Computed values

[r²SCAN] rhombohedral AlCoO2 (space group R-3m): ΔE_f = -2.17 eV per atom
[r²SCAN+rVV10] rhombohedral Ni3CsGe3Si (space group R-3m), spin polarisation off: ΔE_f = -0.25 eV per atom
[r²SCANh] orthorhombic PdSiSe (space group Pca21): ΔE_f = -0.50 eV per atom
[r²SCAN] low-temperature phase MnBi (space group P63/mmc): ΔE_f = -0.04 eV per atom; vs experimental value: formation enthalpy -19.7 kJ/mol